| formula | symmetry | case | observed | theory | remark | CBM depth below vacuum [eV] |
|---|---|---|---|---|---|---|
| HoVO4 | I41/a | (001) surface, 11.1 Å film | - | hybrid DFT (HSE06) | - | 4.05 |
| (11-20) AgAlSe₂ surface | P3m1, no. 156 | film thickness 5.6 Å | - | optB88-vdW | - | 4.11 |
| (110) chalcopyrite CuGaSe₂ surface | - | film thickness 5.9 Å | CuGaSe2 (I-42d): electron affinity 4 eV | hybrid DFT (HSE06) | - | 4.47 |
| AsS2 | - | neutral S vacancy (next to 1 S) in a sheet, 30-atom cell | - | hybrid DFT (HSE06) | - | 3.53 |
| (110) CdTe surface | Pnma, no. 62 | film thickness 7.9 Å | CdTe (cubic, F-43m): electron affinity 4.28 eV | hybrid DFT (HSE06) | - | 3.51 |
| CdS | R3m | (11-20) surface, 4.1 Å film | CdS (P63mc): electron affinity 4.8 eV (single crystal, photoemission) | DFT (PBEsol) | - | 3.82 |
| (10-10) BeZn₂STe₂ surface | P6₃mc, no. 186 | film thickness 3.5 Å | - | hybrid DFT (HSE06) | - | 2.79 |
| TiBr2 | - | V substituting for Ti in a sheet, 25% V | - | DFT (r2SCAN) | doubtful: the cells may be in different spin or electronic states, so their differences needn't come from the stated change | 3.73 |
| SnI2O6F2 | - | Cl substituting for O (site 1 of 3) in a sheet, 1 in 18 | - | r²SCAN+rVV10 | doubtful | 5.30 |
| (010) InAl₃Sb₄ surface | Cm, no. 8 | film thickness 8.9 Å | - | DFT (PBEsol) | - | 4.14 |
| (100) YMoN₃ surface | Ama2, no. 40 | film thickness 3.7 Å | - | DFT (r2SCAN) | - | 2.87 |
| (100) In₂Ga₃P₄As surface | Imm2, no. 44 | film thickness 8.0 Å | - | hybrid DFT (HSE06) | - | 3.81 |
| TlBr | Cmcm, no. 63 | two-dimensional structure, layer count 4 | - | rev-vdW-DF2 | - | 3.18 |
| (11-20) CsLi₂BiBr₆ surface | R-3, no. 148 | film thickness 3.5 Å | - | r²SCAN+rVV10 | - | 5.29 |
| (100) BaLaS₂F surface | P4/nmm, no. 129 | film thickness 6.3 Å | - | PBEsol+D3(BJ) | - | 3.55 |
| (010) Cd₂HgZn₂S₅ surface | Cm, no. 8 | film thickness 7.9 Å | - | DFT (r2SCAN) | - | 4.17 |
| (100) InAl₄Sb₅ surface | I-4m2, no. 119 | film thickness 8.8 Å | - | HISS+SOC | - | 3.94 |
| (11-20) Cd₃Zn₂Se₂Te₃ surface | R3m, no. 160 | film thickness 8.7 Å | - | HISS | - | 3.65 |
| (100) CdHgS₂ surface | P-4m2, no. 115 | film thickness 6.2 Å | - | HISS | - | 4.06 |
| Ca2MnI6 | - | sheet | - | HSE12s | - | 2.56 |
| LiCaGaF6 | P312 | (11-20) surface, 10.2 Å film | - | hybrid DFT (HSE06) | - | 2.46 |
| GeTiSe₃ | R-3, no. 148 | two-dimensional structure, layer count 2 | - | DFT (r2SCAN) | - | 5.03 |
| CdZn₂Se₃ | P2₁/m, no. 11 | two-dimensional structure, layer count 2 | - | r²SCAN+D4 | - | 4.03 |
| MnPdO₄ | C2/m, no. 12 | two-dimensional structure, 1L nanosheet | - | rVV10 | not the ground state | 6.99 |